[MACE-MPA-0 (machine-learned potential)] W2CrMoN4 (space group P-3m1), 1 + 1 superlattice: mean atomic volume = 9.7 Å³ per atom
[EAM (force field)] Fe2CuPtNi4 (space group P2/m), 1 + 1 superlattice: Hill-averaged shear modulus G_H = 61.21 GPa, Hill-averaged Young's modulus = 163.3 GPa, VRH Poisson's ratio = 0.334, longitudinal acoustic velocity (polycrystalline average) = 4.728 km s⁻¹, isotropic aggregate V_S = 2.361 km s⁻¹, Debye temperature Θ_D from the average sound velocity = 350.0 K
[GGA-PBEsol] CdMg3Se2S2 (space group Cm, #8), superlattice with a 1 + 1 repeat: directionally averaged hole effective mass (harmonic mean) = 0.544 m_0
[PET-OMAD-S (machine-learned potential)] TaVNb2As2P2 (space group Pmn21, #31), superlattice with a 2 + 2 repeat: mean atomic volume = 15.7 Å³ per atom
[PBE0] hexagonal-diamond germanium (space group P63/mmc, #194): computed E_gap = 0.91 eV
[r²SCAN] MgLaScO4 (space group P4/nmm, #129), superlattice with a 2 + 2 repeat: directionally averaged hole effective mass (harmonic mean) = 2.070 m_0
[MACE-MPA-0 (machine-learned potential)] Hg4Se2TeS (space group P3m1, #156), superlattice with a 2 + 2 repeat: mean atomic volume = 31.6 Å³ per atom
[PBEsol+D3(BJ)] MgSn2I6 (space group P-31m): average electron effective mass = 0.26 m_0
[GGA-PBEsol] Hg2Zn2SeSTe2 (space group P3m1, #156), superlattice with a 2 + 2 repeat: mean atomic volume = 27.5 Å³ per atom
[LDA] C (carbon), two-dimensional crystal (remark: doubtful): electron work function = 4.49 eV
[GW (G0W0 from PBE)] WMoS4 (space group P-6m2, #187): computed E_gap = 1.26 eV; vs observed: WMoS4 (alloy, P63/mmc): band gap = 1.4 eV (photoluminescence at ambient conditions)
[revPBE] Pt2GeSi (space group Pmc21, #26): D(E) averaged from about 0.4 eV below to about 0.4 eV above E_F = 0.252 states/eV per atom
[vdW-DF-C09] Heusler LiAg2Sn (space group Fm-3m, #225) (remark: doubtful: it includes the strain energy of another functional's geometry): enthalpy of formation = -0.22 eV/atom
[HSE] Cd2PCl, two-dimensional crystal, parallel-stacked bilayer with Cd in the hollow position: computed smallest direct gap = 0.275 eV
[optB88-vdW] Zn2SeTe (space group Pmn21, #31): average electron effective mass = 0.07 m_0
[GGA-PBEsol] SnGeSi4 (space group Pmma, #51), superlattice with a 2 + 2 repeat: computed E_gap = 0.00 eV
[GGA-PBEsol] CuAgIn5Sn (space group P4mm, #99), superlattice with a 1 + 1 repeat: D(E) averaged from about 0.4 eV below to about 0.4 eV above E_F = 0.376 states/eV per atom
[GGA-PBE] CoTa2 (space group Fm-3m, #225): magnetic moment per atom = 0.21 μ_B/atom
[LDA] InGaSSe, two-dimensional crystal, 180°-twisted bilayer, Se-on-Ga stacking: ionisation energy = 5.88 eV
[PBE+D3(BJ)] MoSTe, two-dimensional crystal, 180°-twisted bilayer, S-on-Mo stacking: lattice constant a = 3.317 angstrom, average nearest-neighbor distance = 2.516 angstrom, vertical distance between the top and bottom atoms = 9.824 angstrom, distance between the centres of the two layers = 6.434 angstrom
[GGA-PBEsol] SnGe3S4 (space group Pm, #6): mean atomic volume = 20.7 Å³ per atom
[LDA+SOC] ZrSeTe, two-dimensional crystal, parallel bilayer, Se-on-Se stacking: computed E_gap = 0.00 eV
[GGA-PBE] In2AlGaSb4 (space group R3m), 2 + 2 superlattice: mass density = 5.075 g cm⁻³, average nearest-neighbor distance = 2.741 angstrom, lattice constant a = 4.549 angstrom, length of lattice vector c = 89.12 angstrom, mean interatomic distance between gallium and its 4 nearest neighbouring atoms = 2.738 angstrom, mean interatomic distance between aluminum and its 4 nearest neighbouring atoms = 2.737 angstrom
[GGA-PBE] Y4AlGaN6 (space group P-3m1, #164), superlattice with a 2 + 2 repeat: mass density = 5.772 g cm⁻³, average nearest-neighbor distance = 2.318 angstrom, lattice constant a = 3.344 angstrom, length of lattice vector c = 31.86 angstrom, mean interatomic distance between aluminum and its 6 nearest neighbouring atoms = 2.231 angstrom, mean interatomic distance between gallium and its 6 nearest neighbouring atoms = 2.259 angstrom
[LDA] Nb2CN (space group P4/nmm, #129) (remark: doubtful: it includes the strain energy of another functional's geometry): enthalpy of formation = -1.04 eV/atom
[MACE-MPA-0 (machine-learned potential)] Bi2O2Te (bismuth oxytelluride) (space group I4/mmm, #139): mean atomic volume = 20.6 Å³ per atom
[HSE06@PBE] PbSe (lead monoselenide), two-dimensional crystal: computed smallest direct gap = 2.729 eV
[GLLB-SC] Zn2TeS (space group Cm): computed E_gap = 1.71 eV; vs observed: ZnS0.5Te0.5 (alloy): band gap = 2.36 eV
[GFN1-xTB (tight binding)] Mo2W2S4Se3Te (space group Pm), 2 + 2 superlattice (remark: doubtful: it relaxed to a cell whose proportions differ from the given one's by over 8%): directionally averaged hole effective mass (harmonic mean) = 2.026 m_0
[vdW-DF-cx] InAuB2C2 (space group P-3m1, #164): computed E_gap = 0.00 eV
[PET-MAD-S 1.6+D3(BJ) (machine-learned potential)] Sb2Se2Te, two-dimensional crystal, bilayer, 0° twist, Se atop Te: interlayer binding energy of the bilayer = 0.196 J/m^2
[LDA] V6NiSi (space group Pm-3), 1 + 1 superlattice: magnetic moment per atom = 0.00 μ_B/atom